With PBEsol, we obtain for CsCl-type MgAg a cell volume per atom of 17.7 A^3/atom. When MgAg (Pm-3m) is measured, the volume is 18.16 Å³/atom (diffraction).
With PBE, we obtain for antifluorite disodium oxide a cell volume per atom of 14.6 A^3/atom. When Na2O (Fm-3m) is measured, the volume is 14.25 Å³/atom (diffraction).
With PBE+D3, we obtain for rock-salt LaP (Fm-3m) (-1.5% uniaxial strain along [001]) a N(E) within ~0.2 eV of EF of 0.098 states/eV per atom, a strain energy Es of 3.428 meV atom⁻¹ and a uniaxial stress (tension positive) of -2.696 GPa.
With HSE06@PBE, we obtain for cadmium(II) chloride (R-3m, No. 166) (ε_[11-20] = +2.4%, uniaxial) a computed E_gap of 4.65 eV. Experiment gives unstrained CdCl2 (R-3m) a band gap of 6.4 eV (single crystal, near-normal-incidence reflectance).
Calculations on cesium bromide (Fm-3m, No. 225) (in the CsI lattice) with PBEsol yield a mean NN distance of 3.823 angstrom and an average nearest-neighbor distance at the 6-coordinate Br site of 3.823 angstrom.
Calculations on BaRu2P2 (I4/mmm, No. 139) with PBEsol yield an electron-phonon resistivity at 300 K of 19.8 micro-ohm cm.
Calculations on antifluorite lithium selenide with GW (G0W0 from PBEsol) yield a computed minimum direct band gap of 4.958 eV.
Calculations on B1 barium sulphide (+1.5% (111) biaxial strain) with PBEsol yield a bulk modulus of 43 GPa. In experiments on BaS (Fm-3m), the bulk modulus is 55.1 GPa (powder, isothermal, pressure derivative assumed 5.5, static compression).